Simulation summary

compound	space group	case	method	result	measured
AgAl	R-3m	(11-20) surface, 13.3 Å film	DFT-PBE	workfunction 4.32 eV	-
zinc tin oxide (ZnSnO3)	No. 155	Sb-on-Sn substitution (Sb_Sn), 1/8 substitution	mBJ	calculated width of the largest electronic gap close to EF 2.182 eV; calculated HOMO-LUMO energy gap ΔEHL 0.000 eV	undoped ZnSnO3 (R-3): band gap 3.7 eV (powder, optical absorption)
indium gallium aluminum phosphide (InGa2Al2P5)	No. 44	(100) face, 3.9 Å thick	DFT-PBEsol	calculated lowest direct bandgap 1.818 eV	-
BiSSbTe2	No. 160	-	PET-OMAD-S+D3(BJ) (machine-learned potential)	bulk elastic modulus 49 GPa	-
ordered In0.5Ga0.5Se	No. 160	isolated sheet, layer count 4	PBE+D3(BJ)	cleavage energy 0.32 J m-2	-
lithium antimonide (Li3Sb)	No. 225	(110) face, 18.5 Å thick	HSEsol	conduction band minimum below the vacuum level 2.85 eV	Li3Sb (hexagonal, P63/mmc): electron affinity 2.9 eV (n-type photocathode)
ordered GaTe0.25Se0.75	No. 156	neutral Ga-site vacancy (V_Ga) (site 4 of 4), vs. pure elements, 32 atoms/cell	rVV10	defect formation energy 2.24 eV	-
zincblende SeZn	No. 216	(110) face, 12.2 Å thick	DFT-PBE	conduction band minimum below the vacuum level 4.06 eV	electron affinity 4.12 eV ((110) face, photoemission ionisation energy minus band gap)